Simulation summary

According to GGA-PBE, Ba2Sr2MoRuO8 (Amm2) has a calculated density of 6.186 g/cm3, a mean nearest-neighbour distance of 2.175 angstrom, an a of 5.594 angstrom, a cell length b of 5.598 angstrom, a c-axis lattice parameter of 13.28 angstrom and a mean interatomic distance between ruthenium and its 6 nearest neighbouring atoms of 2.072 angstrom.

At the GGA-PBEsol level, a slab model of the (110) surface of Ir1 Ru1 (~8 Å thick ({100} of the parent cubic lattice)) shows a density of states N(E) averaged over approximately EF ± 0.2 eV of 1.227 states/eV per atom.

According to GGA-PBE, a two-dimensional (2D) nanosheet of orthorhombic ordered W₀.₅Mo₀.₅O₃ (Pmn2₁) (2-layer slab) has a CBM depth below vacuum of 7.1 eV.

According to GGA-PBE, Ti incorporated on the Zr sublattice in t-zirconium dioxide (1 out of 8) has an a of 3.630 angstrom, a c-axis lattice parameter of 5.133 angstrom, a mean dopant-site bond length (CN = 4) of 1.887 angstrom and a lattice volume change on a per-atom basis of -2.413 %.

At the GGA-PBE level, the tetragonal Al3 As2 P1 (100) surface (I-4m2) (4.0 Å thick layer) shows a computed lowest direct band-gap energy E_dir of 2.122 eV.

According to GGA-PBE, the rhombohedral Al1 Ga1 P1 Sb1 (11-20) surface (R3m) (4.1 Å thick layer) (remark: doubtful: it includes the strain energy of another functional's geometry) has a surface energy σ of 0.4 J/m2.

At the GGA-PBEsol level, Bi substituting for Sn in Sn2STe (R-3m) (1 in 14) shows a substitutional energy of 0.7 eV.

At the WC level, the rutile magnesium fluoride (001) surface (P4₂/mnm) (6.2 Å thick layer) shows a CBM depth below vacuum of 2.0 eV.

At the BLYP level, the rocksalt scandium phosphide (001) surface (10.6 Å thick layer) (remark: doubtful: it includes the strain energy of another functional's geometry) shows a surface energy σ of 0.5 J/m2.

According to GGA-PBEsol, the orthorhombic Nb1 O8 Sc2 Ta1 (001) surface (Immm) (10.3 Å thick layer) has a CBM depth below vacuum of 5.0 eV.

According to PET-MAD-S 1.6+D3(BJ) (machine-learned potential), the trigonal Al2 N1 P1 (11-20) surface (P3m1) (5.2 Å thick layer) has a surface energy σ of 1.0 J/m2.

At the EAM (force field) level, L10 NiFe (P4/mmm) shows an atomic volume of 10 Å³/atom. In the lab, it shows a volume of 11.49 Å³/atom (diffraction).

At the GGA-PBE level, the (11-20) surface of In2PSb (R3m) (6.6 Å film) shows a CBM depth below vacuum of 4.4 eV.

At the GGA-PBE level, the baddeleyite titanium dioxide (100) surface (4.7 Å thick layer) shows an E_vac − E_VBM of 7.7 eV. As measured, TiO2 (phase not stated) has an ionisation energy of 7.3 eV.

According to HSE06@PBE, wolframite-type zinc tungstate has a computed widest DOS gap near the Fermi level EF of 4.816 eV and a computed energy gap between occupied and unoccupied states of 4.816 eV.

At the GGA-PBEsol level, C incorporated on the N sublattice (site 1 of 2) in hexagonal Ga3 N2 P1 (P6₃mc) (8.33% C doping) shows a density of states N(E) averaged over approximately EF ± 0.4 eV of 0.065 states/eV per atom.

At the GGA-PBEsol level, the hexagonal Mo1 Si2 Ti1 (010) surface (P-6m2) (8.8 Å thick layer) shows a density of states N(E) averaged over approximately EF ± 0.2 eV of 0.831 states/eV per atom.

At the r²SCAN level, rhombohedral Ge6 Hf1 Ni7 Zr3 (R-3m) (remark: doubtful: it includes the strain energy of another functional's geometry) shows an alloy formation enthalpy from the Im-3m parent compounds Hf₄Ni₇Ge₆ and Zr₄Ni₇Ge₆ of -0.812 meV/atom.

At the GGA-PBE level, C substituting for B in Mn2AlB2 MAB phase (Cmmm) (1 in 10) shows a substitutional energy of 1.9 eV.

At the r²SCAN level, I incorporated on the S sublattice (next to 1 Pt and 2 Zr) in a sheet of Pt1 S2 Se2 Zr1 (8.33% I doping) shows a geometric thickness (center to center of the outermost atoms) of 4.201 angstrom, a mean dopant-site bond length (CN = 3) of 3.148 angstrom and an areal strain based on area per atom of -0.285 %.

According to PET-OMAD-S+D3(BJ) (machine-learned potential), trigonal Ag1 Se2 Y1 (P3m1) has an elastic stiffness coefficient c44 of 8.60 GPa.

At the GGA-PBE level, a slab model of the (100) surface of Ge2 Si2 Ta1 W1 (film thickness ~8 Å, plane indexed on the ordered lattice, C replacing the outermost Ge atoms) shows a mean nearest-neighbour distance of 2.254 angstrom, a geometric thickness (center to center of the outermost atoms) of 6.508 angstrom and a distance from a substituted site to the nearest host atom in the film of 2.007 angstrom.

At the GGA-PBE level, a neutral Mg monovacancy (site 2 of 2) in rhombohedral ordered Mg₀.₆Zn₀.₄O (R-3m) (40-atom cell, μi = μi(pure element)) (remark: doubtful: it includes the strain energy of another functional's geometry) shows an E_f of 7.9 eV.

According to GGA-PBEsol, a neutral O monovacancy (next to 2 Zr) in tetragonal Ba2 O6 Sn1 Zr1 (P4/mmm) (30-atom cell, μi = μi(pure element)) has an E_f of 6.5 eV.

At the rev-vdW-DF2 level, monoclinic Pt1 S1 Se3 Sn1 (Pm) shows an a of 6.519 angstrom, a cell length b of 3.782 angstrom and a c-axis lattice parameter of 11.08 angstrom.

According to WC, the trigonal As1 Cd2 Cl1 (11-20) surface (P3m1) (6.6 Å thick layer) has an E_vac − E_VBM of 5.3 eV.

At the GGA-PBE level, the orthorhombic C1 N4 Si2 (100) surface (Aea2) (13.8 Å thick layer) (remark: doubtful: it includes the strain energy of another functional's geometry) shows a surface energy σ of 1.2 J/m2.

At the MACE-MPA-0 (machine-learned potential) level, monoclinic Ag1 Cu4 Ni1 (Cm) shows a bulk modulus B0 of 130 GPa.

According to r²SCAN, trigonal C1 N2 Ta6 (P312) has a vt (polycrystal) of 3.182 km s⁻¹ and a ΘD (elastic) of 443.4 K.

According to HSE, the (010) surface of Ge3STe2 (Cm) (8.1 Å film) has a computed band gap of 1.1 eV.

According to GGA-PBEsol, tetragonal Au1 P1 Zr4 (P4/mcc) has an atomic volume of 19 Å³/atom.

At the LDA level, the orthorhombic As2 Ga2 In3 P3 (010) surface (Imm2) (4.0 Å thick layer) shows a surface energy σ of 0.6 J/m2.